First-principles data

| compound | symmetry | system | theory | remark | volume [Å3/atom] | experiment |
|---|---|---|---|---|---|---|
| Zn₄Cu₃ | I4/mmm | uniaxial [110] strain of -1.5% | GGA-PBEsol | - | 12.5 | - |
| Cs₂PbTe₂ | Ibam | - | r²SCAN | - | 51.6 | - |
| BaSrCa₄P₂Bi₂ | P4mm | P4mm ordered phase, 100% dissimilar pairs | HSE | - | 37.1 | - |
| Lu₃SiN | Cmcm | - | MACE-MPA-0 (machine-learned potential) | - | 18.9 | - |
| Sc₅SeS₄ | Immm | uniaxial [100] strain of -1.5% | PET-OMAD-S (machine-learned potential) | - | 17.5 | - |
| Ba₅Bi₂OTe | P4/mmm | - | SevenNet-0+D3(BJ) (machine-learned potential) | - | 38.8 | - |
| Pt2CoAl4 | P4/mmm | - | HSE | - | 15.0 | - |
| CuF₂ | Cmce | - | rVV10 | not the ground state | 11.9 | CuF2 (P21/c): volume = 11.45 Å³/atom (diffraction) |
| Sc₈Fe₃RuPd₄ | I4/mmm | uniaxial [001] strain of -0.5% | GGA-PBEsol | - | 16.0 | - |
| WCo₂ | C2/m | under 6 GPa | GGA-PBEsol | - | 11.6 | - |
| LuMoN2 | R-3m | - | GGA-PBEsol | - | 11.1 | - |
| CsHg₂P | I4₁/amd | - | GGA-PBEsol | - | 43.3 | - |
| Ti₂Nb₂CrN₅ | R3m | - | r²SCAN | - | 9.9 | - |
| Nb₃In | Pm3̄n | - | r²SCAN | - | 18.7 | volume = 18.64 Å³/atom (diffraction) |
| NiZn₁₃ | C2/m | - | DFT-LDA | - | 12.8 | - |
| Sr₃MnO | Pm3̄m | - | r2SCAN+rVV10 | - | 28.3 | - |
| Nb₂RuAl₃ | P6₃/mmc | - | HISS | - | 15.2 | - |
| Mg2SnSiN4 | I-42m | at 4.5 GPa | TPSS | - | 11.9 | - |
| AgAlZrSe₄ | I4̄ | - | GGA-PBEsol | - | 26.7 | - |
| Cr₂Mn₃Al | P4/mmm | under 2.5 GPa | r²SCAN | - | 11.1 | - |
| Ti₄RuAu | P4/mmm | - | PET-OMat-S (machine-learned potential) | - | 16.3 | - |
| InGaAl₃P₅ | R3m | +3.6% isotropic strain within the (0001) plane | SCAN | - | 22.5 | - |
| Sn₆GeSi₅ | P3m1 | +1.5% isotropic strain within the (112̄0) plane | vdW-DF3-opt2 | - | 28.1 | - |
| W₅Cu | P4/mmm | - | BEEF-vdW | - | 15.6 | - |
| SrMg₅Sn₂O | Cm | - | rMS-RPBEl | - | 22.3 | - |
| CaAg₂GeS₃Se | P2₁ | - | HSE | - | 24.3 | - |
| Cd₅SeTe₄ | I4̄ | - | r²SCAN | - | 33.9 | - |
| Y₃PSb₂ | P3̄m1 | - | r²SCAN | - | 27.4 | - |
| BaBiSe₂F | P4/nmm | uniaxial [110] strain of +0.5% | SevenNet-0 (machine-learned potential) | - | 27.9 | - |
| Hg₃Zn₂CdS₃Se₃ | Cm | - | r²SCAN | - | 25.3 | - |
| NbRuIrCu | Pmmm | -1.2% isotropic strain within the (001) plane | r²SCAN | - | 14.0 | - |
| GaSiTe₃ | C2/m | - | rev-vdW-DF2 | - | 29.4 | - |